Calculated properties

When Ti5WCo4 (P4/mmm) (at 2.5 GPa) is calculated with PBEsol, the mean density of states in a window of roughly ±0.2 eV centred on E_F is 1.012 states/eV per atom.
We ran HSE06 on UCu2Si2 (P4/nmm) ((100) in-plane biaxial strain of +2%) and found that its mean density of states in a window of roughly ±0.2 eV centred on E_F is 0.225 states/eV per atom, its spin polarization near the Fermi level is 20.77 % and its highest spin moment of any atom is 2.017 Bohr magnetons. Measurements on unstrained UCu2Si2 (I4/mmm) find an ordered moment of 2 μB (for U, neutron powder diffraction).
When B19 VPt (Pmma) (+1.2% axial strain in the [100] direction) is calculated with TM (remark: doubtful: the average over energy may be far from the value at the Fermi level itself, and can even change the other way), the mean density of states in a window of roughly ±0.2 eV centred on E_F is 1.005 states/eV per atom.
When Na2IrF6 (P-31m) (at 7.5 GPa) is calculated with r2SCAN+rVV10 (remark: doubtful: the run may have ended in a false, metastable or unconverged electronic or spin state), the mean density of states in a window of roughly ±0.2 eV centred on E_F is 0.671 states/eV per atom, the spin polarization near the Fermi level is -99.61 % and the highest spin moment of any atom is 0.575 Bohr magnetons.
We ran vdW-DF-C09 on HfTiVSe6 (Cm) and found that its mean density of states in a window of roughly ±0.2 eV centred on E_F is 0.539 states/eV per atom, its spin polarization near the Fermi level is 75.77 % and its highest spin moment of any atom is 1.315 Bohr magnetons.
We ran r2SCAN on CrMn2Ni (Fm-3m) (remark: doubtful) and found that its mean density of states in a window of roughly ±0.2 eV centred on E_F is 1.948 states/eV per atom, its ⟨v_F⟩ is 1.534 10⁵ m/s and its spin polarization near the Fermi level is -20.62 %.
When Ta2CrOs (P4/mmm) is calculated with OFR2, the mean density of states in a window of roughly ±0.2 eV centred on E_F is 0.332 states/eV per atom and the ⟨v_F⟩ is 3.949 10⁵ m/s.
We ran rSCAN on SrCuBi (P-6m2) and found that its mean density of states in a window of roughly ±0.2 eV centred on E_F is 0.223 states/eV per atom and its ⟨v_F⟩ is 3.749 10⁵ m/s.
We ran PBEsol on La4PdAg3 (Pmm2) (+0.75% biaxial strain in the (001) plane) and found that its mean density of states in a window of roughly ±0.2 eV centred on E_F is 0.980 states/eV per atom, its strain energy per atom is 0.454 meV atom⁻¹ and its mean in-plane stress σ_∥ (positive = tensile) is 0.422 GPa.
When AuZrP2 (P4/nmm) (on the lattice of CuZrP2) is calculated with r2SCAN, the mean density of states in a window of roughly ±0.2 eV centred on E_F is 0.324 states/eV per atom.
When Mg4ZrAg5 (P4/mmm) ((110) in-plane biaxial strain of +1%) is calculated with r2SCAN, the mean density of states in a window of roughly ±0.2 eV centred on E_F is 0.461 states/eV per atom, the strain energy per atom is 1.607 meV atom⁻¹ and the mean in-plane stress σ_∥ (positive = tensile) is 1.389 GPa.
When Ru3Ni (I4/mmm) (at 2 GPa) is calculated with PBEsol (remark: doubtful), the mean density of states in a window of roughly ±0.2 eV centred on E_F is 1.334 states/eV per atom.
When HfCoNiSi3 (R3m) (+1.5% biaxial strain in the (0001) plane, other dimensions held) is calculated with vdW-DF, the mean density of states in a window of roughly ±0.2 eV centred on E_F is 0.358 states/eV per atom.
When Sn2Se (P63/mmc) is calculated with AM05 (remark: doubtful), the mean density of states in a window of roughly ±0.2 eV centred on E_F is 0.395 states/eV per atom.
We ran r2SCAN on Fe2Pd3Pt2Ni (Amm2) (-1.5% axial strain in the [010] direction) and found that its mean density of states in a window of roughly ±0.2 eV centred on E_F is 0.805 states/eV per atom, its spin polarization near the Fermi level is -53.09 %, its highest spin moment of any atom is 3.234 Bohr magnetons and its tension-positive uniaxial stress is -4.058 GPa.
When Sn3Ge (I-42d) (on the lattice of InSn3) is calculated with r2SCAN+rVV10, the mean density of states in a window of roughly ±0.2 eV centred on E_F is 0.497 states/eV per atom.
When fct FePt is calculated with r2SCAN, the mean density of states in a window of roughly ±0.2 eV centred on E_F is 0.569 states/eV per atom, the ⟨v_F⟩ is 5.746 10⁵ m/s, the spin polarization near the Fermi level is -55.17 % and the highest spin moment of any atom is 3.351 Bohr magnetons. Experimentally, it has an ordered moment of 2.8 μB (for Fe, by neutron diffraction, on a bulk sample).
When Mn2Fe3Co2 (Cm) is calculated with HLE17, the mean density of states in a window of roughly ±0.2 eV centred on E_F is 0.593 states/eV per atom, the spin polarization near the Fermi level is -65.57 % and the highest spin moment of any atom is 3.559 Bohr magnetons.
When MoSbBi (C2/m) is calculated with optB88-vdW, the mean density of states in a window of roughly ±0.2 eV centred on E_F is 0.530 states/eV per atom.
We ran r2SCAN on In4NAsBi2 (P3m1) (in the unit cell of In4NAsSb2) and found that its mean density of states in a window of roughly ±0.2 eV centred on E_F is 0.249 states/eV per atom.
When LaNd2SnO (P4/mmm) ((001) in-plane biaxial strain of +1%) is calculated with LDA+U (remark: doubtful), the mean density of states in a window of roughly ±0.2 eV centred on E_F is 0.902 states/eV per atom.
When gamma′-TiNi3 is calculated with PBEsol (remark: doubtful: the average over energy may be far from the value at the Fermi level itself, and can even change the other way), the mean density of states in a window of roughly ±0.2 eV centred on E_F is 0.493 states/eV per atom.
We ran PBEsol on Pd6NiSn (P4/mmm) and found that its mean density of states in a window of roughly ±0.2 eV centred on E_F is 1.286 states/eV per atom.
When NbMoB2 (Amm2) is calculated with OFR2, the mean density of states in a window of roughly ±0.2 eV centred on E_F is 0.391 states/eV per atom and the ⟨v_F⟩ is 5.485 10⁵ m/s.
We ran PBEsol on BiTe (Fm-3m) and found that its mean density of states in a window of roughly ±0.2 eV centred on E_F is 0.730 states/eV per atom and its ⟨v_F⟩ is 12.69 10⁵ m/s.
We ran r2SCAN+SOC on Zn2InSb2 (I4/mmm) ((110) in-plane biaxial strain of -1.2%) and found that its mean density of states in a window of roughly ±0.2 eV centred on E_F is 0.323 states/eV per atom, its strain energy per atom is 0.364 meV atom⁻¹ and its mean in-plane stress σ_∥ (positive = tensile) is -0.222 GPa.
We ran HSE06 on Nb2AlN (P63/mmc) and found that its mean density of states in a window of roughly ±0.2 eV centred on E_F is 0.204 states/eV per atom.
We ran r2SCAN on VBBiO (P4/nmm) and found that its mean density of states in a window of roughly ±0.2 eV centred on E_F is 0.341 states/eV per atom, its spin polarization near the Fermi level is 17.56 % and its highest spin moment of any atom is 1.880 Bohr magnetons.
We ran r2SCAN+D3(BJ)-ATM on HfZrB4 (P6/mmm) ((10-10) in-plane biaxial strain of -3%) and found that its mean density of states in a window of roughly ±0.2 eV centred on E_F is 0.095 states/eV per atom, its strain energy per atom is 38.11 meV atom⁻¹ and its mean in-plane stress σ_∥ (positive = tensile) is -21.46 GPa.
When Sc2SbSe (R-3m) (-3.6% biaxial strain in the (11-20) plane, other dimensions held) is calculated with PBEsol, the mean density of states in a window of roughly ±0.2 eV centred on E_F is 0.454 states/eV per atom, the ⟨v_F⟩ is 5.093 10⁵ m/s, the strain energy per atom is 37.15 meV atom⁻¹ and the mean in-plane stress σ_∥ (positive = tensile) is -8.218 GPa.
We ran HSE06 on Ca2N2Br (C2/c) and found that its mean density of states in a window of roughly ±0.2 eV centred on E_F is 0.128 states/eV per atom.
We ran AM05 on WInO4 (Cmmm) and found that its mean density of states in a window of roughly ±0.2 eV centred on E_F is 0.212 states/eV per atom.